Computed values

[HSE06 hybrid DFT] Ti3Po2O10 [#60]: ΔEf = -2.27 eV per atom
[r2SCAN meta-GGA] Ca-Y-Zn compound Ca2Y4Zn3 [#139]: net magnetic moment μ = 0.00 μB/atom
[r2SCAN meta-GGA] NiCuAl4 [P4/mmm], (312) surface, no spin: surface energy per unit area = 1.52 J/m^2
[r²SCANh] YSb3Se6 [#14]: theoretical lowest direct bandgap = 2.17 eV, density ρ = 5.14 g cm⁻³, E_compound − E_competing phases = 23 meV atom⁻¹
[r²SCAN with the gap of HSE06, with independent particles] ordered LiIn1.5Al0.5GeSb [#5]: extinction coefficient k of the film at 365 nm = 2.83, optical constant n of the film at a wavelength of 365 nm = 4.21
[r²SCAN+rVV10] Rb4Hf2(O2)F10 [#58]: mean atomic volume = 15.6 Å^3/atom
[r2SCAN meta-GGA] Ta4ON4 [#87]: ΔEf = -1.41 eV per atom
[r2SCAN meta-GGA] KNbS2 [R3m]: net magnetic moment μ = 0.00 μB/atom
[r²SCAN+rVV10] HgSe2 (mercury selenide) [#205], (100) surface plane: E_vac − EF = 4.91 eV
[AMSET without the carriers' screening of phonons (r²SCAN's bands fitted to HSE06's, with spin-orbit coupling)] CuHgZnGaTe4 [I-4], temperature: 600, bands: hse06, carriers: holes, doping: 19: hole mobility at 600 K (AMSET) = 42 cm²/(V s), AMSET hole mobility along the second-best axis at 600 K = 40 cm²/(V s), POP share of the total hole scattering rate at 600 K (pure crystal) = 94 %, polar optical phonon scattering rate of holes in the pure crystal at 600 K = 79.4 per ps, μh (p = 10¹⁹ cm⁻³, 600 K, AMSET) = 36 cm²/(V s), hole conductivity σp from AMSET (10¹⁹ holes/cm³, 600 K) = 58 S/cm
[HSE06 hybrid DFT] Na2In2Mo9Se11 (sodium indium molybdenum selenide) [#15]: net magnetic moment μ = 0.00 μB/atom
[r2SCAN meta-GGA] ordered NiGe0.25Si0.75 [#6]: mean atomic volume = 12.2 Å^3/atom
[HSEsol] Sr3Ca2YAlSn5O18 [#11]: net magnetic moment μ = 0.00 μB/atom
[HSE06 hybrid DFT] Bi2O3 (bismuth oxide) [#45]: mean atomic volume = 19.0 Å^3/atom [lab value: Bi2O3 (P-421c): volume = 16.88 Å³/atom (diffraction)]
[HSEsol] LiMgBS3 [#9]: high-frequency relative permittivity = 4.11, lowest zone-center optical phonon frequency = 62 1/cm, maximum phonon frequency ω_max at Γ (with NAC) = 942 1/cm
[r²SCAN, intrinsic part, bands filled at 300 K] Ta6WMo5N8 [Pmm2]: intrinsic spin Hall conductivity calculated with r²SCAN = -273 ħ/e S/cm, unconventional spin Hall conductivity (r²SCAN, spin polarisation along the spin flow) = 523 ħ/e S/cm
[r2SCAN meta-GGA] W-Ru compound WRu [#123], (201) surface plane: surface energy per unit area = 2.99 J/m^2
[r²SCAN+rVV10] TeSe2 [P-1]: density ρ = 5.57 g cm⁻³, atomisation energy per atom = 2.63 eV per atom
[r2SCAN meta-GGA] Zn7GaCrSn3ON11 [Pmn21], (110) surface, no spin (remark: may be polar): surface energy per unit area = 1.49 J/m^2
[DFT (PBEsol)] Au-Be compound Au4Be3 [#229]: density ρ = 14.06 g cm⁻³, E_compound − E_competing phases = 38 meV atom⁻¹, N(EF) = 0.31 per eV per atom
[r²SCAN+rVV10] 3R-MoS2 [#160]: net magnetic moment μ = 0.00 μB/atom
[r²SCANh] GaSe [I4/mcm]: theoretical lowest direct bandgap = 0.69 eV, theoretical band gap with SOC = 0.67 eV, density ρ = 5.18 g cm⁻³, E_compound − E_competing phases = 230 meV atom⁻¹ [lab value: GaSe (hexagonal layered): smallest direct gap = 2.2 eV; GaSe (phase not stated): band gap = 2.0 eV (approximate value), density = 5 g/cm³]
[Boltzmann equation in r²SCAN] wulfenite (PbMoO4) [I41/a], temperature: 300: average κL at room temperature (BTE, r2SCAN) = 1.33 W/(m K), κ_lat along the lowest-conductivity axis (T = 300 K, BTE, r²SCAN) = 1.19 W/(m K), κph anisotropy ratio (max/min, 300 K, r2SCAN-BTE) = 1.17, mean phonon Γ/ω at room temperature (r2SCAN BTE) = 4.67 %, wave-like tunneling fraction of the lattice thermal conductivity at room temperature from the Boltzmann transport equation with r2SCAN = 24.84 % [lab value: thermal conductivity = 1.5 W/(m K) (295 K, quoted from Pinnow et al.)]
[r2SCAN meta-GGA] RuVO4 (ruthenium vanadium oxide) [#7]: modulus of rigidity = 98 GPa, modulus of elasticity = 257 GPa